First-principles data

Crystal	Space group	Case	Method	Theoretical band gap [eV]	measured
orthorhombic Ag₃Cu₃Sn₂	No. 25	-1.5% biaxial strain in the (100) plane	PBEsol+D3	0.00	-
rhombohedral CdPbSTe	No. 160	on the lattice of CdSnSTe	hybrid DFT (HSE06)	0.76	-
α-CaAlF₅	-	-	PBE+D3(BJ)	7.12	-
zinc-blende ZnS	F-43m	-0.75% biaxial strain in the (110) plane	HSE06@PBE	3.41	unstrained ZnS (sphalerite, F-43m): band gap 3.6 eV
trigonal TiPt₄Te₆Se₄	No. 156	-	SCAN	0.00	-
In4AlP5	R3m	-1% biaxial strain in the (0001) plane	DFT (LDA)	0.86	Al0.2In0.8P (P63mc): band gap 1.8 eV (nanostructure, 300 K, broad cathodoluminescence peak assigned to the shell)
orthorhombic VNbSe₄	No. 51	-	BLYP	0.00	-
monoclinic Au₁₀SnBi	No. 5	+1.6% uniaxial strain along [100]	DFT-PBEsol	0.00	-
monoclinic Na₂CuF₄	No. 14	+3% uniaxial strain along [010]	SCAN	2.10	-
Rb3Au3Sb2	R-3m	-0.75% uniaxial strain along [0001]	DFT-PBE	1.19	-
ZnN4H8Br2	C2/m	+2% biaxial strain in the (001) plane	DFT (r2SCAN)	4.90	-
orthorhombic SiO₂	No. 20	-1.5% biaxial strain in the (100) plane	hybrid DFT (HSE06)	7.59	unstrained SiO2 (quartz, P3121): band gap 9.0 eV (approximate)
h-MgO	P63/mmc	-	WC	3.17	MgO (Fm-3m): band gap 7.7 eV (approximate)
tetragonal CdSiP₂	No. 122	on the lattice of CdSiAs2	HSEsol	1.88	unstrained CdSiP2 (chalcopyrite, I-42d): band gap 2.2 eV (298 K)
monoclinic SnSiSe₄	No. 5	+0.5% biaxial strain in the (001) plane	HSE06@PBE	1.78	-
trigonal Ti₂Si₃C₅	No. 156	+1% uniaxial strain along [0001], other dimensions held	DFT-PBE	1.19	-
trigonal PbGe₂SnTe₅	No. 156	at 2 GPa	rev-vdW-DF2	0.00	-
monoclinic MgZn₃O₄	No. 6	at 4 GPa	HSE06@PBE	3.09	Mg0.25Zn0.75O (alloy, wurtzite, P63mc): band gap 3.8 eV (film, 300 K, optical absorption)
orthorhombic CoCuSi₂	No. 26	+2.25% biaxial strain in the (001) plane, other dimensions held	DFT-PBEsol	0.00	-
trigonal HfZrMoN₃	No. 156	-	HSEsol	0.00	-
tetragonal BaCu₂S₂	No. 139	+2% uniaxial strain along [100]	hybrid DFT (HSE06)	1.24	unstrained BaCu2S2 (phase not stated): band gap 2.3 eV
trigonal Li₃LaBi₂	No. 164	-1% biaxial strain in the (0001) plane	r2SCAN0	1.05	-
cubic BaFeO₃	-	+1% biaxial strain in the (001) plane, other dimensions held	DFT (r2SCAN)	0.00	-
HfSiO4	I-4m2	+1.5% biaxial strain in the (001) plane, other dimensions held	DFT-PBE	4.19	unstrained HfSiO4 (amorphous): band gap 6.0 eV
HfSnO4	P-4m2	-	hybrid DFT (HSE06)	3.31	-
monoclinic YGaAlN₃	No. 9	-	hybrid DFT (HSE06)	3.59	-
monoclinic Nb₄AsP₃	No. 5	+1% uniaxial strain along [010]	BLYP	0.00	-
WMoGe2Si2	Cm	-	DFT-PBE	0.00	-
anti-Ruddlesden–Popper Ba₄As₂O	No. 139	+0.8% biaxial strain in the (100) plane	HSE06@PBE	1.26	-
BaSnO₂	-	2D sheet, on the lattice of PbSnO2	r2SCAN+rVV10	1.08	-
orthorhombic NaLiTa₂Se₆	No. 65	-	HSE03	0.00	-
2H-AlP	-	-	DFT-PBE	1.97	AlP (phase not stated): band gap 2.45 eV (approximate)